Task: estimate the DFT-r2SCAN result for tetragonal Mg4Au5In (P4/mmm, #123).
Answer: cell volume per atom 18.0 Å³/atom

Task: estimate the DFT-r2SCAN result for SrNi2P4 (I4/mmm).
Answer: cell volume per atom 16.9 Å³/atom

Q: What does DFT-r2SCAN give for monoclinic K3Pm2SmO6 (C2/m, #12)?
A: The cell volume per atom is 17.3 Å³/atom.

Q: What does r²SCAN+rVV10 give for cubic K2LiEuI6 (Fm-3m, #225)?
A: The cell volume per atom is 41.8 Å³/atom.

Q: What does DFT-r2SCAN give for orthorhombic Ti2NbC3 (Pnma, #62)?
A: The cell volume per atom is 10.5 Å³/atom.

Q: What does r²SCAN+rVV10 give for monoclinic CsC6HO4Cl2·2H2O (P21/c, #14)?
A: The cell volume per atom is 12.3 Å³/atom.
Experiment gives it a volume of 13.11 Å³/atom (293 K, diffraction).

Q: What does r²SCAN+rVV10 give for orthorhombic Cs2RhO3 (Cmcm, #63)?
A: The cell volume per atom is 26.7 Å³/atom.

Task: estimate the DFT-r2SCAN result for tetragonal LaScIr2Al (I-4m2, #119).
Answer: cell volume per atom 20.3 Å³/atom

Q: What does r²SCAN+rVV10 give for orthorhombic In2Te (Cmcm, #63)?
A: The cell volume per atom is 29.9 Å³/atom.

Task: estimate the DFT-r2SCAN result for rhombohedral CaLa2Y4 (R-3m, #166).
Answer: cell volume per atom 36.0 Å³/atom

Q: What does DFT-r2SCAN give for monoclinic MnIrPt6 (C2/m, #12)?
A: The cell volume per atom is 15.0 Å³/atom.

Task: estimate the r²SCAN+U result for CuRh3O6 (R3).
Answer: cell volume per atom 10.4 Å³/atom